Calculated properties

According to DFT-PBEsol, Ba<sub>2</sub>FeNbO<sub>6</sub> (barium iron niobate) [#123] (ε<sub>biax</sub> = -1.5% in the (001) plane) (remark: not the ground state) has an average volume per atom of 13 Å³ per atom.
According to GW (G₀W₀@PBE), B3 aluminum phosphide (ε<sub>biax</sub> = +1% in the (111) plane) has a calculated bandgap of 2.3 eV. Experiment gives unstrained AlP (F-43m) a band gap of 2.45 eV (300 K, indirect).
At the DFT-PBE level, ordered Co<sub>2</sub>Hf<sub>0.5</sub>Zr<sub>0.5</sub>Si<sub>2</sub> [#12] shows an average volume per atom of 13 Å³ per atom.
At the SCC-DFTB (tight binding) level, 4H-silver [#194] (uniaxially strained by +1.5% along [1-100], zero transverse strain) shows a lowest zone-center optical phonon frequency (negative if imaginary) of 31.74 cm^-1.
According to hybrid DFT (HSE06), ScBi<sub>2</sub>FeO<sub>6</sub> [#146] (ε<sub>biax</sub> = +1.5% in the (0001) plane) (remark: not the ground state) has a largest atomic spin magnetic moment of 3.991 μB.
At the DFT (r2SCAN) level, cesium silver bismuth chloride double perovskite (ε<sub>biax</sub> = -1.2% in the (111) plane) shows a CBM effective mass of 0.38 m0.
According to DFT (LDA), a sheet of SnSe has an ionization potential of 4.3 eV.
At the hybrid DFT (HSE06) level, Ba<sub>2</sub>SrZr<sub>3</sub>O<sub>9</sub> [#123] (at the lattice parameters of Ba<sub>2</sub>SrTi<sub>3</sub>O<sub>9</sub>) shows a calculated E<sub>g</sub> (direct) of 5.124 eV.
At the DFT (LDA) level, Ti2InN [P63/mmc] (+3% uniaxial strain along [0001], other dimensions held) shows a density of states within about 0.2 eV of the Fermi energy of 0.527 states/eV per atom, a strain energy of 9.774 meV/atom and a σ (uniaxial, tension positive) of 7.543 GPa.
At the DFT-PBEsol level, Fe<sub>3</sub>NiB<sub>4</sub> [#44] shows a density of states within about 0.2 eV of the Fermi energy of 0.532 states/eV per atom, a spin polarisation in the vicinity of the Fermi level of -54.89 % and a largest atomic spin magnetic moment of 1.345 μB.
According to PBE+D3(BJ), Ga4TeSe2S [R3m] (-0.75% uniaxial strain along [11-20]) has an average transverse strain of 0.179 %.
According to PET-OMAD-S (machine-learned potential), YAl2GaN4 [I4/mmm] has a compression modulus of 192 GPa.
At the DFT (r2SCAN) level, Sr<sub>4</sub>MoVO<sub>8</sub> [#65] shows a largest atomic spin magnetic moment of 1.360 μB.
According to DFT-PBEsol, ordered Si<sub>1.5</sub>Ge<sub>0.5</sub>C [#156] (under 2 GPa pressure) has a volume change of -1.283 %.
According to SevenNet-0+D3(BJ) (machine-learned potential), ordered W<sub>0.25</sub>Mo<sub>0.75</sub>S<sub>2</sub> [#25] has a compression modulus of 72 GPa.
At the PBE+D3(BJ) level, ordered GaSe<sub>0.75</sub>S<sub>0.25</sub> [#156] shows an isotropic shear modulus μ (Hill approximation) of 19.31 GPa, a Young's modulus (Voigt–Reuss–Hill average) of 48.13 GPa, a c<sub>11</sub> of 96.16 GPa, a c<sub>12</sub> of 24.66 GPa and a c<sub>13</sub> of 9.82 GPa.
At the DFT-PBE level, BaTa<sub>3</sub>O<sub>6</sub> [#160] shows an average volume per atom of 13 Å³ per atom.
At the DFT-PBEsol level, a nanosheet of TiZrNTe<sub>2</sub> (+1.5% in-plane biaxial strain) shows a density of states within about 0.2 eV of the Fermi energy of 0.386 states/eV per atom, a strain energy of 6.180 meV/atom and a mean in-plane stress (σ<sub>xx</sub> + σ<sub>yy</sub>)/2 (negative in compression) of 3.336 N/m.
According to RPBE, PbBi2SnO6 [R3] (+2% biaxial strain in the (10-10) plane, other dimensions held) has an orientationally averaged effective hole mass (harmonic average) of 1.365 m0.
At the DFT-PBEsol level, Cd<sub>2</sub>HgSeTe<sub>2</sub> [#119] shows a lowest zone-center optical phonon frequency (negative if imaginary) of 25.49 cm^-1.
At the AM05 level, ordered Mg<sub>0.75</sub>Zn<sub>0.25</sub>O [#160] shows a calculated E<sub>g</sub> (direct) of 2.424 eV.
According to TPSS, ordered Cd<sub>0.5</sub>Hg<sub>0.25</sub>Zn<sub>0.25</sub>S [#156] (ε<sub>biax</sub> = +0.8% in the (0001) plane) has an orientationally averaged effective hole mass (harmonic average) of 0.306 m0.
At the PET-OMat-S (machine-learned potential) level, YSc<sub>3</sub>InN<sub>5</sub> [#63] shows an average volume per atom of 13 Å³ per atom.
According to Stillinger-Weber (force field), ordered ZnSe<sub>0.5</sub>Te<sub>0.5</sub> [#160] (ε<sub>biax</sub> = -2% in the (0001) plane) (remark: without LO-TO splitting) has a highest optical phonon frequency at Γ of 322 cm^-1.
According to DFT-PBEsol, AlVS<sub>4</sub> [#82] (at the lattice parameters of AlVSe<sub>4</sub>) has an average nearest-neighbor distance ⟨d<sub>NN</sub>⟩ of 2.176 Å and an average of the 2 shortest interatomic distances from the S site of 2.218 Å.
According to DFT (r2SCAN), AuInSe<sub>2</sub> [#156] (remark: doubtful) has a mean carrier speed at the Fermi energy of 3.525 10⁵ m/s.
At the SevenNet-0 (machine-learned potential) level, SnSi5C4Ge2 [P3m1] shows an isotropic shear modulus μ (Hill approximation) of 48.53 GPa, a Young's modulus (Voigt–Reuss–Hill average) of 128.0 GPa, a c<sub>11</sub> of 180.7 GPa, a c<sub>12</sub> of 78.77 GPa, a c<sub>13</sub> of 84.22 GPa and a c<sub>33</sub> of 210.2 GPa.
At the GFN1-xTB (tight binding) level, NbW2MoSe8 [Pmm2] (-1.2% uniaxial strain along [001]) shows an average volume per atom of 19 Å³ per atom.
At the DFT-PBEsol level, Cu<sub>2</sub>SiO<sub>4</sub> [#141] (uniaxial strain ε = +1.5% along [001]) shows a calculated bandgap of 0.0 eV.
At the DFT (r2SCAN) level, HfSnSi<sub>2</sub>O<sub>8</sub> [#119] (at the lattice parameters of HfGeSi<sub>2</sub>O<sub>8</sub>) shows a CBM effective mass of 0.46 m0.
At the DFT-PBE level, Mg<sub>10</sub>TlPb [#5] shows a ΔE<sub>f</sub> of 0.0 eV atom⁻¹.
According to r2SCAN+D3(BJ), BaS2 [Cmce] has an average volume per atom of 30 Å³ per atom. In the lab, BaS2 (C2/c) shows a volume of 29.04 Å³/atom (diffraction).